At the DD-r2SCANH level, ordered Ba₀.₅Sr₀.₅WO₄ in I-4 shows a calculated band gap of 7.69 eV.
According to DFT-LDA, rock-salt cesium fluoride in Fm-3m has a volume of 24.3 Å³ per atom. In the lab, it shows a volume of 27.11 Å³/atom (diffraction).
According to PET-OMAD-S+D3(BJ) (machine-learned potential), ordered Cd₀.₂₅Hg₀.₂₅Zn₀.₅Se in P3m1 has a formation energy of -0.42 eV per atom.
At the r2SCAN meta-GGA level, BaCuGa₃ in I4mm (same cell size and shape as BaCuSn₃) shows a density of states within about 0.2 eV of the Fermi level of 0.533 states/eV per atom, a Drude plasma energy (mean over directions) of 4.923 eV, a Drude plasma energy (in the basal plane) of 5.353 eV, a Drude plasma energy (along c) of 3.923 eV, a resistivity times mean free path, ρλ (mean over directions) of 14.10 10⁻¹⁶ Ω m² and a resistivity times mean free path, ρλ (in the basal plane) of 12.01 10⁻¹⁶ Ω m².
According to PET-OMat-S (machine-learned potential), SnSi5C6 in P1 has a formation energy of 0.35 eV per atom.
At the HSE06 hybrid DFT level, ordered Sn₀.₅Si₀.₅P in I-42d (same cell size and shape as ZnSiP₂) shows a calculated band gap of 0.00 eV.
According to DFT (PBEsol), CsRbHOCl in P1 (+0.75% (001) biaxial strain) has a lowest optical phonon at the zone centre (negative if imaginary) of 33.27 cm⁻¹.
According to DFT (PBEsol), HfTi₄Mn in P-1 has a volume of 16.1 Å³ per atom.
According to DSH, half-Heusler TaRuSb has a calculated smallest direct gap of 2.447 eV.
According to PET-OMAD-S (machine-learned potential), CaGeSi in Imma has a shear modulus (Hill average) of 19.41 GPa, a Young's modulus (Hill average) of 52.54 GPa, a Poisson's ratio (Hill average) of 0.354, a longitudinal speed of sound in a polycrystal of 4.612 km/s, a transverse speed of sound in a polycrystal of 2.194 km/s and an elastic Debye temperature of 273.8 K.
According to PBEsol+D3(BJ), AgAl3As2Te2 in P-4m2 (remark: without LO-TO splitting) has a highest zone-center phonon of 380 cm⁻¹.
At the HSE06 hybrid DFT level, Co₂Sn₃ in P-3m1 shows a bulk modulus of 125 GPa.
At the SCAN level, ScTi₂InC in P4/mmm shows a density of states within about 0.2 eV of the Fermi level of 0.646 states/eV per atom.
According to optB88-vdW, Ca₃In₃S₃ICl₂ in Cm (remark: doubtful: it includes the strain energy of another functional's geometry) has a formation energy of -1.68 eV per atom.
According to r2SCAN meta-GGA, ordered CsCaAs₀.₅P₀.₅ in P4mm has a density of 3.461 g/cm³, a mean distance to the nearest neighbour of 3.189 Å, a lattice constant a of 5.137 Å, a lattice constant c of 8.214 Å and a mean distance from the P site to its 4 nearest neighbours of 2.912 Å.
According to DFT (PBEsol), Ir₄Pt₂NiRhAl₄ in I4mm has a volume of 13.5 Å³ per atom.
According to DFT-LDA, NiAu2Zn3 in P4/mmm has a density of states within about 0.2 eV of the Fermi level of 0.342 states/eV per atom.
At the r2SCAN meta-GGA level, Pd₅AuAg₂ in P2/m shows a mean distance from the Au site to its 12 nearest neighbours of 2.813 Å.
According to GFN1-xTB (tight binding), Al2Ga2SbAs3 in Pmm2 (+1.5% biaxial strain in the (001) plane, other dimensions held) has a lowest optical phonon at the zone centre (negative if imaginary) of 26.91 cm⁻¹.
According to rVV10, ordered AlTeBr₀.₂₅Cl₀.₂₅I₀.₅ in P1 has a hole mass (harmonic mean over directions) of 0.594 m_e, a shear modulus (Hill average) of 4.82 GPa, a Young's modulus (Hill average) of 12.94 GPa, a highest zone-centre vibration of the computed cell of 481.2 cm⁻¹, an energy of mixing from Al2Te2ClI and Al2Te2BrI in the Cm structure of 0.542 meV/atom and a Poisson's ratio (Hill average) of 0.342.
At the DFT (PBEsol) level, AgAlS₂ (silver aluminium sulfide) in P-4m2 (under 0.5 GPa pressure) shows a lowest optical phonon at the zone centre (negative if imaginary) of 64.07 cm⁻¹, a mean electronic relative permittivity of 6.146, a long-wavelength refractive index (mean over directions) of 2.479 and a birefringence (extraordinary less ordinary index) of 0.136. When AgAlS2 (chalcopyrite, I-42d) at ambient pressure is measured, the refractive index is 2.3.
According to DFT (PBEsol), TiRh₂Ga in P4/mmm has a density of states within about 0.2 eV of the Fermi level of 0.704 states/eV per atom, a mean Fermi velocity of 3.853 10⁵ m/s, a shear modulus (Hill average) of 75.71 GPa, a Young's modulus (Hill average) of 203.0 GPa, an elastic constant C11 of 327.1 GPa and an elastic constant C12 of 122.0 GPa.
According to r2SCAN+D3(BJ), Hf₂TiSSe₅ in Cm (under 3 GPa pressure) (remark: doubtful: the gap is so narrow that the bands may be crossed or inverted) has a calculated smallest direct gap of 0.094 eV.
According to DFT (PBEsol), HfVZn in P4/nmm has a lowest optical phonon at the zone centre (negative if imaginary) of 81.16 cm⁻¹.
According to r2SCAN meta-GGA, TaCr₂ in Fd-3m (uniaxially strained by -1% along [111]) has a lattice constant a of 6.886 Å, a density of 11.59 g/cm³, a mean distance to the nearest neighbour of 2.562 Å, a shortest distance from Ta to its first shell of neighbours of 2.837 Å, a longest distance from Ta to its first shell of neighbours of 2.989 Å and a mean transverse strain of 0.340 %. Experimentally, unstrained TaCr2 (C14, P63/mmc) has a density of 11.2 g/cm³. Experimentally, unstrained TaCr2 (Fd-3m) has a = 6.985 Å.
At the rMS-RPBEl level, Co₂PtNi in I4/mmm shows a magnetic moment of 1.21 μB per atom.
According to MACE-MPA-0 (machine-learned potential), AuAgCl₆ in P312 (sheared by +3.38% between the [0001] and [1-100] axes) has a lowest optical phonon at the zone centre (negative if imaginary) of 57.23 cm⁻¹.
According to DFT (PBEsol), Cu₃Al₅ in Fmm2 has a phonon-limited resistivity at 300 K of 6.5 μΩ cm.
At the PBEsol+D3 level, Cs₄AuI₂Cl in P2/m shows a formation energy of -1.58 eV per atom.
According to vdW-DF2, BaCu₂SiTe₃Se in Cm (remark: doubtful: it relaxed to a cell whose proportions differ from the given one's by over 8%) has a volume of 31.9 Å³ per atom.
At the rVV10 level, Zn₃GaAlS₆ in R3m shows a volume of 20.1 Å³ per atom.
At the r2SCAN meta-GGA level, MgZr in P4/nmm shows a phonon-limited resistivity at 300 K of 19.5 μΩ cm.